{"formula": "Zn10SSe8Te", "sg": "Cm", "case": "-3% biaxial strain in the (001) plane", "xc": "Stillinger-Weber (force field)", "volume [Å³/atom]": 22.3}
{"formula": "Pb2InNbO6", "sg": "Amm2", "case": "-1% biaxial strain in the (100) plane", "xc": "hybrid DFT (HSE06)", "theoretical band gap [eV]": 4.02}
{"formula": "titanium orthosilicate (TiSiO4)", "sg": "Fmmm, #69", "xc": "DFT (PBEsol)", "remark": "doubtful", "mean electron mass [m_e]": 1.31}
{"formula": "Ta2Ag", "sg": "P-3m1", "xc": "DFT (PBE)", "elastic Debye temperature [K]": 227.0}
{"formula": "Li2Al2SiGe3O12", "sg": "P1", "xc": "DFT (PBE)", "energy of formation [eV/atom]": -2.26}
{"formula": "TbCo2Ge", "sg": "Pnma, #62", "xc": "DFT (PBE)", "energy of formation [eV/atom]": -0.37}
{"formula": "BiSbTe3", "sg": "Cm, #8", "case": "external pressure of 1 GPa", "xc": "DFT-LDA", "volume [Å³/atom]": 30.9}
{"formula": "MnFe3Ni12", "sg": "P4/mmm, #123", "case": "under biaxial strain of +1.6% in the (001) plane", "xc": "MEAM (force field)", "energy relative to the unstrained cell [meV/atom]": 4.634, "mean in-plane stress, positive in tension [GPa]": 4.027}
{"formula": "In3PAsSb", "sg": "Imm2, #44", "case": "+1.5% biaxial strain in (001), no Poisson relaxation", "xc": "PBEsol+D3", "energy relative to the unstrained cell [meV/atom]": 5.039, "mean in-plane stress, positive in tension [GPa]": 1.766}
{"formula": "HfZrO4", "sg": "Pc", "xc": "WC", "theoretical band gap [eV]": 3.84}
{"formula": "Pb2ZrHfO6", "sg": "R3m, #160", "xc": "HSE06@PBE", "theoretical band gap [eV]": 4.10}
{"formula": "BiSb3SeTe5", "sg": "Cm", "xc": "MACE-MPA-0+D3(BJ) (machine-learned potential)", "remark": "without LO-TO splitting", "top optical phonon [cm-1]": 157}
{"formula": "Mo2Pt3Pd", "sg": "Pmm2, #25", "xc": "DFT (PBEsol)", "lattice constant a [Å]": 2.740, "lattice constant b [Å]": 3.924, "lattice constant c [Å]": 8.233, "density [g/cm³]": 16.57, "mean distance to the nearest neighbour [Å]": 2.710, "shortest distance from Pt to its first shell of neighbours [Å]": 2.687}
{"formula": "SrAlGeH", "sg": "P3m1, #156", "xc": "DFT (r2SCAN)", "bulk modulus [GPa]": 54}
{"formula": "B2 ZrRu", "sg": "Pm-3m", "case": "-1.2% biaxial strain in the (001) plane", "xc": "PET-OMAD-S (machine-learned potential)", "lowest optical phonon at the zone centre (negative if imaginary) [cm⁻¹]": 187.1}
{"formula": "SiWO5", "sg": "I4mm, #107", "case": "external pressure of 6 GPa", "xc": "DFT (PBE)", "remark": "doubtful", "hole mass (harmonic mean over directions) [m_e]": 1.385}
{"formula": "MgZnO2", "sg": "P3m1, #156", "case": "under biaxial strain of +1.6% in the (0001) plane", "xc": "DFT (PBE)", "strain normal to the (0001) plane [%]": -1.742}
{"formula": "Sr2TiBiO6", "sg": "P4/mmm, #123", "xc": "vdW-DF2", "remark": "doubtful", "density of states within about 0.2 eV of the Fermi level [states/eV per atom]": 0.057}
{"formula": "HoMn4As2", "sg": "P42/mnm, #136", "xc": "DFT (PBE)", "energy of formation [eV/atom]": -0.42}
{"formula": "AgCu5Al6", "sg": "Pmmm, #47", "xc": "DFT (r2SCAN)", "density [g/cm³]": 5.952, "mean distance to the nearest neighbour [Å]": 2.600, "mean distance from the Ag site to its 14 nearest neighbours [Å]": 2.877}
{"formula": "HfTiTa2Si8", "sg": "Pm", "xc": "DFT (PBEsol)", "remark": "doubtful: it includes the strain energy of another functional's geometry", "energy of formation [eV/atom]": -0.51}
{"formula": "wurtzite magnesium telluride", "case": "under biaxial strain of -1% in the (0001) plane", "measured": "unstrained MgTe (P63mc): volume = 32.42 Å³/atom (diffraction)", "xc": "PET-OMat-S (machine-learned potential)", "volume [Å³/atom]": 34.1}
{"formula": "WMoS4", "case": "free-standing 2D crystal", "xc": "PW91", "ionization energy [eV]": 5.94}
{"formula": "Cd2AlNbS6", "sg": "R3, #146", "xc": "MACE-MPA-0 (machine-learned potential)", "volume [Å³/atom]": 21.2}
{"formula": "VZr", "sg": "Pm-3m, #221", "xc": "DFT (PBE)", "remark": "not the ground state", "volume [Å³/atom]": 18.7}
{"formula": "MgZn4SeTe4", "sg": "Imm2, #44", "case": "+2.4% uniaxial deformation along [001]", "xc": "DFT (PBE)", "hole mass (harmonic mean over directions) [m_e]": 0.222, "energy relative to the unstrained cell [meV/atom]": 1.924, "uniaxial stress, positive in tension [GPa]": 0.924}
{"formula": "Fe4C", "sg": "P-43m, #215", "xc": "PET-OMat-S (machine-learned potential)", "energy of formation [eV/atom]": 0.48}
{"formula": "thortveitite-type yttrium pyrosilicate", "measured": "volume = 12.91 Å³/atom (100 K, diffraction)", "xc": "DFT (r2SCAN)", "volume [Å³/atom]": 13.0}
{"formula": "Gd2O3", "sg": "P-3m1", "case": "on the lattice of La2O3", "xc": "WC", "net moment [μB/atom]": 2.80}
{"formula": "NiPd", "sg": "Pm-3m", "xc": "WC", "net moment [μB/atom]": 0.50}
{"formula": "rhombohedral bismuth ferrite", "case": "external pressure of 6 GPa", "xc": "PBEsol+U", "theoretical smallest direct gap [eV]": 2.213}
{"formula": "MgGeZnO3", "sg": "P3m1, #156", "xc": "DFT (PBEsol)", "mean electron mass [m_e]": 0.76}